DFT results

| Formula | Symmetry | System | expt. | Method | Remark | Top optical phonon [cm⁻¹] |
|---|---|---|---|---|---|---|
| MnAlF5 | Immm | - | - | WC | without LO-TO splitting | 689 |
| Cs4Li4PoTe3 | I4mm, no. 107 | - | - | PBEsol | without LO-TO splitting | 306 |
| Ba3SiSe5 | I4/mcm, no. 140 | - | - | MACE-MPA-0+D3(BJ) (machine-learned potential) | without LO-TO splitting | 438 |
| Ti3V3C2N4 | P3m1, no. 156 | - | - | PBEsol | without LO-TO splitting | 704 |
| WSn2S5Te | P3m1, no. 156 | - | - | r²SCAN+D3(BJ) | without LO-TO splitting | 410 |
| Al3P2As | I-4m2 | - | - | PBEsol | without LO-TO splitting | 436 |
| Sc4OSe3 | Cmmm, no. 65 | - | - | MACE-MPA-0 (machine-learned potential) | without LO-TO splitting | 357 |
| Pb2Sn2HgS5 | Cm, no. 8 | - | - | MACE-MPA-0 (machine-learned potential) | without LO-TO splitting | 340 |
| CuHfAs2 | R-3m, no. 166 | - | - | r2SCAN | without LO-TO splitting | 195 |
| Rb2OsO2F4 | C2/m, no. 12 | shear strain of +2.25% between the [010] and [100] directions | - | PBEsol | without LO-TO splitting | 934 |
| MgCdHgTe3 | P-4m2 | - | - | r2SCAN | without LO-TO splitting | 275 |
| HgAu2ZnGa | P3m1 | - | - | PBEsol | without LO-TO splitting | 177 |
| In6GaAlAs8 | R3m, no. 160 | - | - | r2SCAN | without LO-TO splitting | 362 |
| CoPt2Pd | P4/mmm, no. 123 | - | - | r2SCAN | without LO-TO splitting | 254 |
| LiZrBi | P4/nmm, no. 129 | in the ScZrBi lattice | - | MACE-MPA-0 (machine-learned potential) | without LO-TO splitting | 249 |
| ordered Sn0.25Ge0.75O | P1, no. 1 | +2.25% isotropic strain within the (001) plane | - | r²SCAN+rVV10 | without LO-TO splitting | 586 |
| YCuOTe | P4/nmm, no. 129 | - | - | PBEsol | without LO-TO splitting | 490 |
| wurtzite InSb | - | +0.75% uniaxial strain parallel to [0001] | unstrained InSb (zincblende, F-43m): highest zone-centre phonon 179.6 cm⁻¹ (300 K, polarized micro-Raman) | r2SCAN | without LO-TO splitting | 175 |
| ScZrRuPt | F-43m, no. 216 | +1% isotropic strain within the (001) plane | - | SOGGA | without LO-TO splitting | 266 |
| SrMg2H6 | P-31m, no. 162 | -2.25% (11-20) biaxial strain, out-of-plane dimension fixed | - | PET-MAD-S 1.6 (machine-learned potential) | without LO-TO splitting | 1406 |
| ordered In0.8Ga0.2Sb | Imm2, no. 44 | - | - | r2SCAN | without LO-TO splitting | 202 |
| TlInSeCl6 | I-4 | - | - | PBEsol | without LO-TO splitting | 290 |
| L12 NbRu3 | - | -0.8% isotropic strain within the (111) plane | - | r2SCAN | without LO-TO splitting | 211 |
| MgTe | R-3m, no. 166 | -0.5% isotropic strain within the (0001) plane | - | MACE-MPA-0+D3(BJ) (machine-learned potential) | without LO-TO splitting | 261 |